Calculated properties

[DFT-LDA] cubic FeMnNi₆ [Fm-3m]: density of states within about 0.4 eV of the Fermi level = 0.994 states/eV per atom, spin polarisation near the Fermi level = -14.52 %, largest spin moment on one atom = 2.962 μB
[r²SCAN] trigonal LaLuO₃ (lanthanum lutetium oxide) [P-3m1], neutral point defect V_{Lu}, 30-atom cell, from the pure elements (remark: doubtful: it includes the strain energy of another functional's geometry): formation energy = 13.44 eV
[GGA-PBEsol] InAl2P2As [Imm2], (100) surface, 4.0 Å film: calculated smallest direct gap = 1.966 eV
[AM05] tetragonal N₈Si₅Zr [I-4], neutral point defect Zr_{Si} (site 2 of 2), 28-atom cell, from the pure elements (remark: doubtful: it includes the strain energy of another functional's geometry): formation energy = -1.60 eV
[PBE+D3(BJ)] orthorhombic AgZn₃ [Imm2]: density of states within about 0.4 eV of the Fermi level = 0.212 states/eV per atom
[r²SCAN] MgO [Fm-3m], F substituting for O, 3.7% F: lattice constant a = 4.224 Å, mean distance from the doped site to its 6 nearest neighbours = 2.209 Å, change in volume per atom = 2.071 %
[GGA-PBEsol] monoclinic MgV₂O₆ (magnesium metavanadate) [C2/m], neutral point defect Hᵢ, 27-atom cell, from the pure elements: formation energy = -0.13 eV
[GGA-PBEsol] rhombohedral AlAsGaSb [R3m], neutral point defect V_{As}, 28-atom cell, from the pure elements: formation energy = 2.98 eV
[GGA-PBEsol] Na8CdSb3 [P-6], far pair: calculated gap between filled and empty levels = 0.000 eV
[GGA-PBEsol] orthorhombic MoSi₂Ti(100) surface [Pmn2₁], 3.9 Å film: surface energy = 2.21 J/m²
[DFT-LDA] monoclinic tricobalt tetraselenide(001) surface, 5.3 Å film: work function = 5.09 eV
[GGA-PBEsol] orthorhombic Al₈TaTi₃ [Imm2], neutral point defect V_{Ti} (site 2 of 3), 24-atom cell, from the pure elements: formation energy = 2.22 eV
[r²SCAN] monoclinic Cd₂S₃TeZn₂ [Pm]: calculated band gap = 1.16 eV
[PET-MAD-S 1.6 (machine-learned potential)] orthorhombic CNZr₄ [Cmmm], neutral point defect V_{C}, 24-atom cell, from the pure elements: formation energy = 2.77 eV
[PBE+D3(BJ)] orthorhombic ordered WS₀.₅Se₁.₅ [Pmc2₁], free-standing 2D crystal, 2 layers: hole mass (harmonic mean over directions) = 1.085 m_e
[GGA-PBE] TaTiO4 [Cmmm], (010) surface, 10.2 Å film: mean distance to the nearest neighbour = 1.966 Å, distance between the film's outermost nuclei = 9.438 Å, shortest distance between two atoms = 1.869 Å
[r²SCAN] hexagonal B₂LaRh₃ [P6/mmm], neutral point defect La_{Rh}, 36-atom cell: mean outward shift of the defect site's first shell of neighbours = 0.303 Å, largest shift of a host atom = 0.911 Å
[DFT-LDA] trigonal AlCu₂InO₄ [P-3m1], neutral point defect Al_{In}, 32-atom cell, from the pure elements: formation energy = -4.57 eV
[SevenNet-l3i5 (machine-learned potential)] Pt7Au [Fm-3m]: energy of mixing from Pt and Au in the Fm-3m structure = 25.97 meV/atom, Poisson's ratio (Hill average) = 0.397, longitudinal speed of sound in a polycrystal = 3.809 km/s, transverse speed of sound in a polycrystal = 1.573 km/s, elastic Debye temperature = 210.5 K
[GGA-PBE] cubic Ag₂AlSc(110) surface [Fm-3m], 4.6 Å film: work function = 3.46 eV
[SCAN] CoCuAl4 [P4/mmm], neutral Al-on-Cu antisite, 24-atom cell, from the pure elements (remark: doubtful: it includes the strain energy of another functional's geometry): formation energy = 1.23 eV
[GGA-PBEsol] clinocervantite (antimony(III,V) oxide): volume = 12.9 Å³ per atom; vs observed: volume = 12.66 Å³/atom (diffraction)
[r2SCAN+rVV10] HfO₂ (hafnium dioxide), slab cut parallel to the (100) plane, about 10 Å thick, with Se for the outermost O: calculated smallest direct gap = 0.653 eV
[GGA-PBEsol] monoclinic Ge₄Hf₄Sc₃Si₄Zr [Cm]: formation energy = -0.86 eV per atom